First-principles data

At the rev-vdW-DF2 level, a (010) slab of Al2AsGaP2 in Imm2, #44 (7.8 Å film) shows an ionization potential of 5.63 eV.

At the r²SCAN level, a (100) slab of Cs2MgCl4 (cesium magnesium chloride) in I4/mmm, #139 (5.1 Å film) shows an ionization potential of 6.09 eV.

At the HSE03 level, a (010) slab of CsVCl6 (cesium vanadium chloride) in C2/m, #12 (10.3 Å film) shows an ionization potential of 7.83 eV.

According to TASK, a sheet of Cl2PtS2 in C2/m, #12 (2 layers) has an ionization potential of 7.14 eV.

At the r²SCAN level, a (100) slab of Pb2FeTaO6 (lead iron tantalum oxide) in I4/m, #87 (11.2 Å film) (remark: not the ground state) shows an ionization potential of 5.52 eV.

At the TM level, the (100) surface of SrZn2P2 in I4/mmm (11.7 Å film) shows an ionization potential of 3.75 eV. Experimentally, SrZn2P2 (P-3m1) has an ionisation energy of 5 eV (powder, photoelectron yield spectroscopy).

At the r²SCAN level, a (100) slab of FS2SnSr in P4/nmm, #129 (7.8 Å film) shows an ionization potential of 5.33 eV.

According to HSE06, a (11-20) slab of SrCaAg2As2 (strontium calcium silver arsenide) in P-3m1, #164 (8.9 Å film) has an ionization potential of 3.81 eV.